{"compound": "Ba3Pd2Cu2", "space_group": "C2/m", "system": "(010) surface, 4.4 Å film", "method": "r2SCAN", "surface energy σ [J m⁻²]": 0.6}
{"compound": "Zr2Co", "space_group": "I4/mcm", "method": "HSE06", "theoretical band gap [eV]": 0.0, "lab value": "band gap 0 eV (a metal, no gap)"}
{"compound": "TaPtSe3Te", "space_group": "Cm", "method": "HSE06+D3(BJ)", "bulk modulus B0 [GPa]": 52}
{"compound": "LiNbO3-type ZnGeO3", "space_group": "R3c", "method": "SevenNet-l3i5+D3(BJ) (machine-learned potential)", "elastic stiffness coefficient c44 [GPa]": 84.85, "νH": 0.297, "polycrystalline longitudinal sound velocity [km s⁻¹]": 7.208, "polycrystalline transverse sound velocity [km s⁻¹]": 3.873, "Debye temperature from elastic wave velocities [K]": 602.3}
{"compound": "CdHgSe2", "space_group": "Cm", "method": "HSE06", "minimum atomic pair distance r_min [Å]": 2.660}
{"compound": "(10-10) NiCu surface", "space_group": "P63/mmc", "system": "t_film = 4.3 Å", "method": "r2SCAN", "theoretical band gap [eV]": 0.0}
{"compound": "Fe7Co2", "space_group": "P-3m1", "method": "optPBE-vdW", "DOS within ~0.4 eV of EF [states/eV per atom]": 0.729, "electron spin polarization in an energy window around EF [%]": -3.06, "maximum local spin moment [μB]": 2.587}
{"compound": "AgAlO2", "space_group": "P63/mmc", "system": "Pb substituting for Ag, 1 in 8", "method": "vdW-DF3-opt2", "ΔE_sub [eV]": 0.3}
{"compound": "Sr2RhPt3Si4", "space_group": "P-4m2", "system": "europium dopant on a strontium site, 1/8 substitution", "method": "MACE-MPA-0 (machine-learned potential)", "ΔE_sub [eV]": -0.4}
{"compound": "(110) ScVFe2 surface", "space_group": "P4/mmm", "system": "t_film = 10.3 Å", "method": "LDA", "remark": "doubtful: it includes the strain energy of another functional's geometry", "surface energy σ [J m⁻²]": 2.4}
{"compound": "Zr5Ru4Cu", "space_group": "P4/mmm", "system": "(101) surface, 12.6 Å film", "method": "HSE06", "DOS within ~0.2 eV of EF [states/eV per atom]": 0.465}
{"compound": "ZrB2", "space_group": "P-3m1", "system": "palladium dopant on a zirconium site, 1/18 substitution", "method": "PBEsol", "DOS within ~0.4 eV of EF [states/eV per atom]": 0.164}
{"compound": "YS2", "space_group": "P21/c", "method": "optB86b-vdW", "remark": "doubtful: it includes the strain energy of another functional's geometry", "E_f [eV per atom]": -2.0}
{"compound": "(001) Ca3FeN3 surface", "space_group": "Cmcm", "system": "t_film = 7.4 Å", "method": "PBEsol", "work function [eV]": 3.0}
{"compound": "CsAg2Br3", "space_group": "Cmcm", "method": "HSE06@PBE", "theoretical band gap [eV]": 3.3}
{"compound": "LaPdSn", "space_group": "P31m", "system": "neutral antisite palladium on the tin sublattice, periodic cell with 27 atoms", "method": "r2SCAN", "avg. 1NN radial relaxation around the defect (+ outward, − inward) [Å]": -0.018, "maximum host-atom displacement [Å]": 0.154}
{"compound": "SrScSb", "space_group": "I4/mmm", "system": "titanium dopant on a scandium site, 1/10 substitution", "method": "r²SCAN+rVV10", "DOS within ~0.4 eV of EF [states/eV per atom]": 0.659, "electron spin polarization in an energy window around EF [%]": 30.32, "total magnetic moment per cell [μB]": 9.468, "maximum local spin moment [μB]": 1.950}
{"compound": "Fr2AsOF5", "space_group": "I4mm", "system": "neutral francium vacancy, 36-atom simulation cell, with respect to the elemental phases", "method": "HSE06", "remark": "doubtful: it includes the strain energy of another functional's geometry", "energy of formation [eV]": 5.6}
{"compound": "Ag2GeTe3", "space_group": "Imm2", "method": "HSE06", "remark": "doubtful: it includes the strain energy of another functional's geometry", "E_f [eV per atom]": -0.1}
{"compound": "Ti4N2AsSb", "space_group": "P-6m2", "system": "germanium dopant on an arsenic site, 1/4 substitution", "method": "LAK", "remark": "doubtful: it includes the strain energy of another functional's geometry", "ΔE_sub [eV]": 0.9}
{"compound": "VRh3Ga2", "space_group": "P4/mmm", "system": "cadmium dopant on a gallium site, 1/8 substitution", "method": "r2SCAN", "ΔE_sub [eV]": 1.4}
{"compound": "CeNiSb2", "space_group": "P4/nmm", "method": "r2SCAN", "DOS within ~0.4 eV of EF [states/eV per atom]": 1.783}
{"compound": "YPd3Se4", "space_group": "Pm-3n", "system": "neutral hydrogen at an interstitial site, 32-atom simulation cell, with respect to the elemental phases", "method": "optB88-vdW", "energy of formation [eV]": 1.6}
{"compound": "(311) L12 MnNi3 surface", "system": "t_film = 5.3 Å", "method": "PBEsol", "magnetic moment per atom [Bohr magnetons per atom]": 1.3}
{"compound": "CuAlSeTe", "space_group": "Cc", "method": "HSE06", "minimum atomic pair distance r_min [Å]": 2.419}
{"compound": "(010) Hf3BSe3 surface", "space_group": "P21/m", "system": "t_film = 5.3 Å", "method": "HSE06", "DOS within ~0.2 eV of EF [states/eV per atom]": 0.369}
{"compound": "(100) PtNi3 surface", "space_group": "I4/mmm", "system": "t_film = 9.0 Å", "method": "r²SCAN+rVV10", "DOS within ~0.2 eV of EF [states/eV per atom]": 1.141, "electron spin polarization in an energy window around EF [%]": -78.84, "maximum local spin moment [μB]": 0.955}
{"compound": "Sr5Sn2", "system": "slab model of the (001) surface, approx. thickness 8 Å, Pb instead of the outermost Sn", "method": "r2SCAN", "electron affinity χ [eV]": 2.8}
{"compound": "SrLaPd2As2", "space_group": "P-3m1", "system": "K substituting for Sr, 1 in 4", "method": "r2SCAN", "unit-cell edge length a [Å]": 4.326, "lattice constant c [Å]": 8.625, "average distance from the impurity site to the 12 nearest atoms [Å]": 3.377, "change in average atomic volume [%]": 0.905}
{"compound": "BaMg2SbBi", "space_group": "Cm", "method": "HSE06", "unit-cell edge length a [Å]": 8.358, "cell parameter along the b axis [Å]": 4.831, "lattice constant c [Å]": 8.221, "theoretical density [g/cc]": 5.170, "⟨dNN⟩ [Å]": 3.037, "mean nearest-neighbour (NN) distance of antimony for a coordination number of 4 [Å]": 2.914}
{"compound": "Pb4SnS2Se3", "space_group": "R3m", "system": "chlorine dopant on a selenium site (site 3 of 3), 1/12 substitution", "method": "r2SCAN", "ΔE_sub [eV]": -0.2}
{"compound": "SrBeAsH", "space_group": "P4/nmm", "system": "neutral antisite arsenic on the beryllium sublattice, 32-atom simulation cell, with respect to the elemental phases", "method": "PET-OMat-S (machine-learned potential)", "energy of formation [eV]": 2.8}